BC8N (space group R3m, rhombohedral)
functional: GGA-PBE
bulk modulus B: 415 GPa

TeOF2 (space group Pca2_1, orthorhombic)
functional: r2SCAN+D4
average volume per atom: 16 Å³ per atom
experiment: TeOF2 (P21): volume 15.07 Å³/atom (diffraction)

CoSeBr2 (space group Fdd2, orthorhombic)
functional: r2SCAN+rVV10
ρ: 5.22 g/cm³
cohesive energy of the solid: 3.02 eV per atom

calcium silicon nitride (space group P2_12_12_1, orthorhombic)
functional: r²SCAN
heat of formation: -1.4 eV per atom

Na2GaBO4 (space group Pc, monoclinic)
functional: r²SCAN
average volume per atom: 11 Å³ per atom

Rb3AuTe (space group Cmcm)
functional: r2SCAN+rVV10
ρ: 4.48 g/cm³
decomposition energy ΔEd (compound minus competing phases): 93 meV per atom
cohesive energy of the solid: 2.49 eV per atom

Zr5Sb4 (space group P6_3/mcm, hexagonal)
functional: r²SCAN
first-step H2 uptake by mass: 0.21 %

LiOsO4 (space group P-1, triclinic)
functional: r²SCAN
calculated direct band gap: 1.26 eV